First-principles data

CsKBr2 in Fm-3m | PBEsol | C44 3.99 GPa | Poisson's ratio νH in the Hill approximation 0.322 | longitudinal sound speed in the polycrystalline material 2.552 km/s | aggregate shear-wave velocity VS 1.309 km/s | Debye temperature from elastic wave velocities 133.6 K
rock-salt BaO in Fm-3m, at 4 GPa | PBEsol | average electronic part of the relative permittivity 4.323 | orientationally averaged refractive index in the long-wavelength limit 2.079 | ne − no 0.000; vs expt.: BaO (Fm-3m) at ambient pressure: electronic permittivity 4 (square of refractive index), refractive index 1.98 (at 589 nm, made by fusion)
RhClBr2 in C2/m | r2SCAN+D3(BJ)-ATM | directional harmonic mean hole mass ⟨1/mh*⟩⁻¹ 2.273 m_0 | maximum zone-centre phonon frequency ω_max of the modelled cell 301.5 cm^-1
cubic Sc3GaO in Pm-3m | r2SCAN (remark: without LO-TO splitting) | highest Γ-point phonon frequency 519 cm^-1
AgZnNO4 in I-4 | MACE-MPA-0 (machine-learned potential) | V/N 13 Å^3/atom
orthorhombic SrCa2SSe2 in Immm, -3.6% biaxial strain in (001), no Poisson relaxation | HSE06 | softest optical mode frequency at q = 0 (negative if unstable) 116.0 cm^-1
In6SbPTe4 in C2/m | r2SCAN | formation energy -0.3 eV/atom
orthorhombic Nb2WSi6 in C222 | WC | formation energy -0.5 eV/atom
rhombohedral LiRuBr6 in R-3 | r2SCAN (remark: not the ground state) | V/N 27 Å^3/atom
tetragonal ordered In0.4Ga0.4Al0.2Sb in I-4m2 | optB88-vdW | V/N 33 Å^3/atom
ilmenite-type zinc metastannate | PBEsol | V/N 11 Å^3/atom
TaTe4 in P4/mcc, -0.8% uniaxial strain along [001] | HISS+SOC | strain-induced change in total energy 0.578 meV/atom | axial stress under uniaxial loading (tensile positive) -0.799 GPa
tetragonal magnesium germanium nitride (MgGeN2) in I-42d | r2SCAN | V/N 12 Å^3/atom
2H-tungsten disulfide in P63/mmc, +1.5% [11-20] uniaxial strain | PET-OMat-S+D3(BJ) (machine-learned potential) | V/N 18 Å^3/atom; vs expt.: unstrained WS2 (P63/mmc): volume 17.68 Å³/atom (diffraction)
rhombohedral perovskite BiAlO3, +1.6% biaxial strain parallel to (11-20) | optB88-vdW | strain-induced change in total energy 4.628 meV/atom | average in-plane stress (tensile positive) 3.906 GPa
orthorhombic SrPbBrCl3 in Pmm2 | r2SCAN+rVV10 (remark: doubtful) | directional harmonic mean hole mass ⟨1/mh*⟩⁻¹ 1.419 m_0
orthorhombic TiMo2VSi4 in Pmm2 | r2SCAN | formation energy -0.3 eV/atom
cubic Pt3Rh in Pm-3m, at p = 4 GPa | PBEsol | V/N 14 Å^3/atom
monoclinic scandium vanadate (ScVO4) in P2/c, at p = 3 GPa | LAK | calculated Eg^dir 2.518 eV; vs expt.: ScVO4 (I41/amd) at ambient pressure: optical gap 3.49 eV (77 K, lowest band of the luminescence excitation spectrum)
KTaSe2 in P-6m2 | PBEsol | formation energy -0.9 eV/atom
trigonal Ta2TiSi3C6 in P3m1, [0001], [11-20] shear strain component = +1.2% | r2SCAN+SOC | calculated band gap 0.0 eV
trigonal ZnHfN2 in P3m1, at p = 20 GPa | PBEsol | V/N 11 Å^3/atom
Heusler ScCu2In, +2% biaxial strain parallel to (001) | r2SCAN | softest optical mode frequency at q = 0 (negative if unstable) 107.1 cm^-1
orthorhombic Ca3SnF2 in Cmcm, +1.6% biaxial strain in (001), no Poisson relaxation | PBEsol | calculated Eg^dir 1.026 eV
hexagonal Sc2AsTe in P63/mmc, -3% biaxial strain parallel to (0001) | PBEsol | electronic density of states near the Fermi level (within about 0.2 eV) 0.503 states/eV per atom | strain-induced change in total energy 17.00 meV/atom | average in-plane stress (tensile positive) -4.299 GPa
orthorhombic Al2B3N4As in Imm2 | HSE06 | calculated band gap 1.3 eV
orthorhombic Ag2SnSeTe2 in Cmc21 | BLYP (remark: doubtful: the gap is so narrow that the bands may be crossed or inverted) | calculated band gap 0.0 eV
orthorhombic ordered Hf0.75Zr0.25N in Pmm2 | PET-OMAD-S (machine-learned potential) | softest optical mode frequency at q = 0 (negative if unstable) 125.6 cm^-1
fluorite-type PtSn2 in Fm-3m | r2SCAN | bulk modulus B0 107 GPa
Ag2PSe4 in I-42m | LDA (remark: doubtful: it includes the strain energy of another functional's geometry) | formation energy 0.1 eV/atom
hexagonal Y2S in P63mc | SevenNet-l3i5 (machine-learned potential) | V/N 25 Å^3/atom
In4P3Sb in Pmm2 | rVV10 | V/N 29 Å^3/atom